Calculated properties

CaLa2TiO6 (R-3, #148) by r2SCAN → volume 13.6 Å³/atom
LaRhBi (Pnma, #62) by PBEsol → volume 23.8 Å³/atom
eringaite (calcium scandium silicate) by r2SCAN+rVV10 → volume 11.4 Å³/atom; vs measured: volume = 11.40 Å³/atom (diffraction)
BiGa2Al(BO3)4 (C2, #5) by r2SCAN → volume 9.6 Å³/atom
Hf5Pt19 (P-62m) by r2SCAN → volume 16.0 Å³/atom
Ni2NbSe6 (P-3m1) by r2SCAN+rVV10 → volume 19.7 Å³/atom
X2-scandium oxyorthosilicate (C2/c, #15) by r2SCAN → volume 11.7 Å³/atom
tungsten sulfoselenide (WSeS) (Pnma, #62) by r2SCAN+rVV10 → volume 19.5 Å³/atom
fluorite-type lutetium dihydride (Fm-3m, #225) by PBE → volume 10.5 Å³/atom; vs measured: volume = 10.62 Å³/atom (diffraction)
Sr2LuTaO6 (C2/m, #12) by r2SCAN → volume 13.8 Å³/atom
K2PtF6 (Fm-3m) by r2SCAN+rVV10 → volume 15.0 Å³/atom; vs measured: K2PtF6 (P-3m1): volume = 14.81 Å³/atom (diffraction)
CsPtSi (P4/nmm, #129) by PBE → volume 37.8 Å³/atom